HSE06+D3 predicts that SiH3I (Pmn21) (at 1.5 GPa) has a calculated direct gap Eg,dir of 4.101 eV. TM gives MoCrLa2O8 (C2, No. 5) (uniaxially strained by +2% along [001]) a highest spin magnetic moment among all atomic sites of 1.682 μB. HSE06 gives Hg3Se2Te (C222, No. 21) a calculated band-gap energy of 0.00 eV. TPSS gives Pb2SrBaO6 (Imm2, No. 44) a CBM effective mass of 0.44 m_0. PBEsol gives SnIn2GeAs2 (P1, No. 1) a formation energy per atom of 0.06 eV/atom. PBEsol predicts that TiNb2Si2C5 (P3m1) has a density of states within about 0.2 eV of the Fermi energy of 0.373 states/eV per atom, a shear modulus (VRH average) of 73.17 GPa, a Hill-averaged Young's modulus of 195.7 GPa, an elastic constant C11 of 343.2 GPa, an elastic constant C12 of 114.9 GPa and an elastic constant C13 of 127.2 GPa. r²SCAN gives CrTa5 (C2/m, No. 12) (uniaxially strained by +2% along [001], zero transverse strain) an average nearest-neighbor distance of 2.740 Å, a shortest Ta nearest-neighbour distance of 2.698 Å and a longest Ta–neighbour distance in the first coordination sphere of 3.525 Å. OFR2 predicts that V9Ti2Re (Cmmm) (remark: doubtful: it includes the strain energy of another functional's geometry) has an E_mix (ref. V3Re and V3Ti, both P4/mmm) of -1.307 meV/atom. rev-vdW-DF2 predicts that NbS2F2 (P-1, No. 2) has a mean atomic volume of 16.7 Å3/atom. rev-vdW-DF2 gives Ti2Re (P-3m1) a density of states within about 0.2 eV of the Fermi energy of 1.073 states/eV per atom and a mean Fermi speed of 2.922 10⁵ m/s. HSE06 gives AlCuIrNb (F-43m, No. 216) a calculated direct gap Eg,dir of 1.561 eV, a shear modulus (VRH average) of 52.01 GPa, a Hill-averaged Young's modulus of 144.4 GPa, an elastic constant C11 of 240.0 GPa, an elastic constant C12 of 204.0 GPa and an elastic constant C44 of 102.2 GPa. MACE-MPA-0 (machine-learned potential) gives YNi2Ga2C (P4/mmm) a formation energy per atom of -0.33 eV/atom. v2-sregTM predicts that InB4P4Sb (Imm2, No. 44) has a density of states within about 0.2 eV of the Fermi energy of 0.074 states/eV per atom. PBEsol gives Al2GaP3 (P3m1, No. 156) (under an applied pressure of 1.5 GPa) (remark: without LO-TO splitting) a highest optical phonon frequency at Γ of 450 cm-1. r²SCAN gives HfSc2Au (P4/mmm) a formation energy per atom of -0.41 eV/atom. r²SCAN gives In2Tl2Br5Cl (P1, No. 1) an elastic Debye temperature θD of 87.46 K. PBEsol predicts that CuMoVTi (F-43m, No. 216) has a ρ(300 K) of 36.1 μΩ cm. r2SCAN+rVV10 predicts that SnSi4O9 (C2, No. 5) (remark: doubtful) has a CBM effective mass of 1.41 m_0. PET-MAD-S 1.6+D3(BJ) (machine-learned potential) predicts that Mg2SrP2 (P-3m1, No. 164) has a lattice thermal conductivity at 300 K, averaged over x, y and z of 7.514 W/(m·K), a κL perpendicular to c at 300 K of 8.010 W/(m·K), a c-axis lattice thermal conductivity at 300 K of 6.523 W/(m·K) and a lattice thermal conductivity (κxx + κyy + κzz)/3 at 300 K with one isotope per element of 7.624 W/(m·K). PBEsol gives WNi6Sn (P4/mmm) a density of states within about 0.2 eV of the Fermi energy of 0.949 states/eV per atom, a shear modulus (VRH average) of 84.23 GPa, a Hill-averaged Young's modulus of 223.8 GPa, an elastic constant C11 of 306.1 GPa, an elastic constant C12 of 180.5 GPa and an elastic constant C13 of 175.1 GPa. HSE06 predicts that Lu2La2S4TeSe (C2, No. 5) has an average nearest-neighbor distance around Lu (CN = 6) of 2.793 Å and an average nearest-neighbor distance around La (CN = 6) of 2.930 Å. r²SCAN predicts that Ga2InP2As (I-4m2, No. 119) (under an applied pressure of 2 GPa) has a calculated band-gap energy of 1.31 eV. r²SCAN gives ZnRb2I3Cl (Immm, No. 71) a calculated direct gap Eg,dir of 2.248 eV. r²SCAN predicts that zinc blende MgTe has a mean atomic volume of 33.8 Å3/atom. In the lab, MgTe (P63mc) shows a volume of 33.00 Å³/atom (diffraction). PBEsol predicts that Al4V4Nb3Ta (Pmm2, No. 25) has a lowest q = 0 optical phonon frequency ν_opt (minus sign if imaginary) of 83.37 cm-1. PBEsol+SOC gives PtRh2Nb (P4/mmm, No. 123) a density of states within about 0.2 eV of the Fermi energy of 0.676 states/eV per atom and a mean Fermi speed of 3.625 10⁵ m/s. HISS gives Zn2Fe2OTe3 (C222, No. 21) (remark: doubtful: it relaxed to a cell whose proportions differ from the given one's by over 8%) a highest spin magnetic moment among all atomic sites of 3.613 μB. PBEsol+D3(BJ) predicts that LiBeP (P4/nmm) (+1.5% uniaxial strain along [001]) has a calculated band-gap energy of 1.06 eV. SG4 predicts that hexagonal Pd2Ge (P-62m) has a mean atomic volume of 14.7 Å3/atom. RPA@PBEsol gives Zn2NiCo (P4/mmm, No. 123) (remark: doubtful: it includes the strain energy of another functional's geometry) a formation energy per atom of -0.11 eV/atom. r2SCAN+rVV10 predicts that CaGe3S4 (Pm, No. 6) (-1.2% (010) biaxial strain) (remark: doubtful: this method may have relaxed the cell to another structure than the given one) has a mean atomic volume of 20.4 Å3/atom. vdW-DF3-opt2 predicts that ZnW2O4 (Fd-3m, No. 227) (under biaxial strain of -2.25% in the (111) plane, other dimensions fixed) has a calculated band-gap energy of 0.00 eV.